{"compound": "LaLu₂O₄", "space_group": "Cmcm, No. 63", "method": "HSE06", "calculated band gap Eg [eV]": 0.00}
{"compound": "C₅H₁₀N₂NiO₈", "space_group": "P1̄, No. 2", "system": "pressure: 2 GPa", "method": "rVV10", "calculated band gap Eg [eV]": 1.97}
{"compound": "CdGaLiSe₄Zn", "space_group": "I4̄, No. 82", "system": "ε_biax = +2.25% in the (110) plane", "method": "HSE06", "calculated band gap Eg [eV]": 2.31}
{"compound": "Hf₄S₇Se₃Sn", "space_group": "P3m1, No. 156", "system": "uniaxial [112̄0] strain of +2.4%", "method": "vdW-DF3-opt1", "calculated band gap Eg [eV]": 0.37}
{"compound": "CdCu₂S₂Se₂Sn", "space_group": "Amm2, No. 38", "method": "GW (G0W0@r2SCAN)", "calculated band gap Eg [eV]": 0.34}
{"compound": "N₂OTaY", "space_group": "P4mm, No. 99", "system": "pressure: 5 GPa", "method": "TPSSh", "calculated band gap Eg [eV]": 1.55, "experimental value": "N2OTaY (alloy, Pnma) at ambient pressure: band gap = 2.1 eV (diffuse reflectance)"}
{"compound": "W2MoSe6", "space_group": "P-6m2", "system": "-0.75% biaxial strain in the (0001) plane", "method": "rev-vdW-DF2", "calculated band gap Eg [eV]": 0.98}
{"compound": "Y2Pt5P2", "space_group": "P4/mmm", "system": "on the lattice of Y2Rh5P2", "method": "r2SCAN", "calculated band gap Eg [eV]": 0.00}
{"compound": "Cd₄Mg₂SSe₅", "space_group": "P1, No. 1", "method": "HSE06", "calculated band gap Eg [eV]": 2.16}
{"compound": "SbTi", "space_group": "P2₁3, No. 198", "system": "lattice fixed to that of ZrSb", "method": "PBEsol", "calculated band gap Eg [eV]": 0.00}
{"compound": "PtS₇Sn₃Te", "space_group": "R3m, No. 160", "system": "uniaxial [0001] strain of +3%", "method": "vdW-DF-C09", "calculated band gap Eg [eV]": 0.53}
{"compound": "Al₃GaO₄", "space_group": "C2, No. 5", "system": "ε_biax = +2% in the (001) plane", "method": "HSE06", "calculated band gap Eg [eV]": 3.36}
{"compound": "CaCdPH", "space_group": "P63mc", "system": "+2% biaxial strain in the (0001) plane", "method": "HSE06", "calculated band gap Eg [eV]": 1.96}
{"compound": "AlAs₂Ga₃N₂", "space_group": "P3m1, No. 156", "system": "lattice fixed to that of In₃AlN₂As₂", "method": "HSE06", "calculated band gap Eg [eV]": 0.00}
{"compound": "Bi₉Cd₄Sr₉", "space_group": "Pbam, No. 55", "system": "ε_biax = +2% in the (010) plane", "method": "HSE06", "calculated band gap Eg [eV]": 0.00}
{"compound": "Se₇Si₂Y₂", "space_group": "C2/m, No. 12", "method": "mBJ", "calculated band gap Eg [eV]": 1.02}
{"compound": "MoTe₂", "space_group": "P6̄m2, No. 187", "system": "pressure: 2 GPa", "method": "vdW-DF-cx", "calculated band gap Eg [eV]": 0.69, "experimental value": "MoTe2 (2H, P63/mmc) at ambient pressure: band gap = 0.88 eV (300 K, infrared measurement at ambient conditions)"}
{"compound": "Mo₃Ni₂W₃", "space_group": "P4mm, No. 99", "system": "under +4.5% shear between [001] and [110]", "method": "HSE12+SOC", "calculated band gap Eg [eV]": 0.00}
{"compound": "S₆SrW₂", "space_group": "C2/m, No. 12", "method": "HSE06", "calculated band gap Eg [eV]": 1.30}
{"compound": "H₄Pb", "space_group": "I4̄3m, No. 217", "method": "GLLB-SC", "calculated band gap Eg [eV]": 7.84}
{"compound": "h-O₃W", "space_group": "P6/mmm, No. 191", "system": "under +2.25% shear between [11̄00] and [0001]", "method": "GW (G0W0@PBEsol)", "calculated band gap Eg [eV]": 1.34, "experimental value": "O3W (P6/mmm): band gap = 2.81 eV (nanostructure, UV-vis diffuse reflectance)"}
{"compound": "PtSiZr", "space_group": "Pnma, No. 62", "system": "uniaxial [001] strain of -1%", "method": "LDA", "calculated band gap Eg [eV]": 0.00}
{"compound": "AcNaPb₂S₄", "space_group": "Cmme, No. 67", "method": "HSE06", "calculated band gap Eg [eV]": 1.90}
{"compound": "C₁₆H₈N₂", "space_group": "P1̄, No. 2", "system": "pressure: 1 GPa", "method": "HSE06+D3", "calculated band gap Eg [eV]": 2.05}
{"compound": "Al₂PtRu", "space_group": "Cmcm, No. 63", "method": "mBEEF", "calculated band gap Eg [eV]": 0.00}
{"compound": "C₁₀H₄N₄S₄", "space_group": "P2₁/c, No. 14", "system": "pressure: 2 GPa", "method": "rVV10", "calculated band gap Eg [eV]": 1.35, "experimental value": "C10H4N4S4 (P21/c) at ambient pressure: optical gap = 2.61 eV (powder, diffuse reflectance)"}
{"compound": "O₇Sc₂Ti₂", "space_group": "Fd3̄m, No. 227", "system": "pressure: 4 GPa", "method": "DD-r2SCANH", "calculated band gap Eg [eV]": 4.22}
{"compound": "MgPb₄SSe₄", "space_group": "I4/m, No. 87", "system": "ε_biax = -1% in the (001) plane", "method": "HSE06", "calculated band gap Eg [eV]": 1.29}
{"compound": "Cl₂FeH₄O₂", "space_group": "C2/m, No. 12", "method": "B3LYP", "remark": "doubtful", "calculated band gap Eg [eV]": 3.25}
{"compound": "Al₈Bi₃P₅", "space_group": "Amm2, No. 38", "method": "LDA", "calculated band gap Eg [eV]": 0.18}
{"compound": "CIn₂Pb", "space_group": "P6₃/mmc, No. 194", "system": "lattice fixed to that of In₂SnC", "method": "LDA", "calculated band gap Eg [eV]": 0.00}
{"compound": "Sb₄Se₈Si", "space_group": "F4̄3m, No. 216", "method": "PBEsol", "calculated band gap Eg [eV]": 0.46}